DFT results

A15 Mo$_3$Ir by r2SCAN -> length of lattice vector a 4.973 angstrom [measured: a = 4.97 Å (A15)]
UOSe (No. 129) by PBEsol -> length of lattice vector a 3.812 angstrom, lattice constant c 6.955 angstrom, ρ$_{calc}$ 10.94 g/cc, mean nearest-neighbor separation 2.530 angstrom, minimum interatomic distance 2.302 angstrom [measured: a = 3.904, c = 6.981 Å, density 10.4 g/cm³ (tetragonal)]
Nb$_5$MoC$_3$N$_3$ (No. 156) by r2SCAN -> length of lattice vector a 3.002 angstrom, lattice constant c 16.53 angstrom
Sc3In3AlN7 (R3m), Ti substituting for Sc (site 1 of 3), 1 in 9 by r2SCAN -> length of lattice vector a 3.184 angstrom, lattice constant c 54.45 angstrom, mean dopant–neighbour distance over the 6 closest atoms 2.170 angstrom, lattice volume change on a per-atom basis -0.861 %